TiS2 (space group P-3m1), -1.5% biaxial strain in the (0001) plane / r²SCAN+rVV10 / mean atomic volume 18.8 Å^3/atom [lab value: unstrained TiS2 (P-3m1): volume 18.96 Å³/atom (diffraction)]
PbZrO3 (space group P4mm), -1.5% biaxial strain in the (100) plane / CHGNet 0.3.0 (machine-learned potential) / mean atomic volume 15.0 Å^3/atom [lab value: unstrained PbZrO3 (Pbam): volume 14.27 Å³/atom (100 K, diffraction)]
Nb₂MoN₃ (space group No. 187), under uniaxial strain of -1.5% in the [11̄00] direction / r2SCAN meta-GGA / mean atomic volume 10.4 Å^3/atom
NaLiS2 (space group P3m1), P3m1 order with 75% unlike pairs / MACE-MPA-0 (machine-learned potential) / bulk modulus K 26 GPa